Computed values

vdW-DF2 predicts that Ni3S2 (space group R32) has a lattice constant a of 5.936 Å and a lattice constant c of 7.366 Å. Experiment gives it a = 5.746, c = 7.134 Å (heazelwoodite, rhombohedral).

r2SCAN meta-GGA predicts that wurtzite CdSe (space group P63mc) has an electronic permittivity of 6.39. In the lab, CdSe (P63mc) shows an electronic permittivity of 6.1 (wurtzite, directional average).

PET-MAD, Reuss's bound at 300 K, on a structure that the potential relaxed and DFT didn't predicts that wurtzite BeO (space group P6_3mc) has a bulk modulus of 203 GPa. As measured, BeO (P63mc) has a bulk modulus of 228 GPa.

CAM-B3LYP predicts that K3CdB5O10 (space group P21/c) (on the r2SCAN structure) has a calculated least direct gap of 8.83 eV.

vdW-DF2 predicts that AuSe (space group C2/m) has a volume of 28.3 Å³ per atom. In the lab, AuSe (C2/m) shows a volume of 23.02 Å³/atom (diffraction).

vdW-DF-cx predicts that hcp Sc (space group P63/mmc) has an isotropic shear modulus of 34.0 GPa, an isotropic Young's modulus of 85.1 GPa, an isotropic Poisson's ratio of 0.251, an elastic constant C11 of 106 GPa, an elastic constant C12 of 39.1 GPa and an elastic constant C13 of 29.3 GPa. As measured, Sc (P63/mmc) has a shear modulus of 29.1 GPa (CRC handbook value), a Young's modulus of 74 GPa, a Poisson's ratio of 0.279 (α), a C11 of 95 GPa, a C12 of 39.7 GPa (295 K, measured values compiled by Hearmon) and a C13 of 29.4 GPa (295 K, measured values compiled by Hearmon).

r²SCAN+D3 predicts that anti-NiAs-type CrH has a bulk modulus of 95 GPa. Measurements on it find a bulk modulus of 248 GPa (298 K, DAC XRD compression).

r2SCAN meta-GGA gives Gd2CuO4 (space group I4/mmm) an energy of formation of -2.88 eV per atom.